Computed values

Within HSE, FePd3 [#139] is found to have an E_form of -0.35 eV atom⁻¹. Experiment gives FePd3 (Pm-3m) a formation enthalpy of -63.99 kJ/mol (high-temperature direct synthesis calorimetry).
Within MACE-MPA-0 (machine-learned potential), TiCo3Ga4 [P4/mmm] is found to have a cell volume per atom of 12.9 Å^3/atom.
Ti2InN [R3m] (on the lattice of Hf2InN) was studied in r²SCAN (remark: without LO-TO splitting), where its highest Γ-point phonon frequency equals 483 cm-1.
Within vdW-DF3-opt1, LaPtSi2 [R-3m] is found to have an average DOS within approximately ±0.2 eV of the Fermi level of 0.376 states/eV per atom and an avg. Fermi velocity vF of 5.682 10⁵ m/s.
Within GGA-PBEsol, Cu3BiS4 [I-42m] (on the lattice of Cu3SbS4) is found to have a computed E_gap of 0.00 eV.
Hf2ZnNi3Al2 [P-4m2] was studied in GGA-PBEsol, where its average DOS within approximately ±0.2 eV of the Fermi level equals 0.476 states/eV per atom, its GH equals 49.40 GPa, its VRH Young's modulus equals 134.3 GPa, its stiffness matrix element C11 equals 223.0 GPa, its stiffness matrix element C12 equals 120.9 GPa and its stiffness matrix element C13 equals 135.2 GPa.
Pb2SnSSe2 [P-3m1] (+2% biaxial strain in the (10-10) plane) was studied in optB86b-vdW, where its cell volume per atom equals 28.1 Å^3/atom.
RbC2O2 [#12] (on the lattice of CsC2O2) was studied in r²SCAN, where its static dielectric constant κ equals 8.4.
Within r2SCAN+rVV10+SOC, Pb4HgS5 [I4] is found to have an E_form of -0.51 eV atom⁻¹.
LaPdGe2Sn [#107] was studied in HSE, where its E_form equals -0.72 eV atom⁻¹.
Within HSE, AuAlSnS4 [I-4] (on the lattice of AgAlSnS4) is found to have a computed E_gap of 1.93 eV.
Within GGA-PBEsol, VMo3Cu4Al4 [#107] (at 8 GPa) is found to have a cell volume per atom of 13.1 Å^3/atom.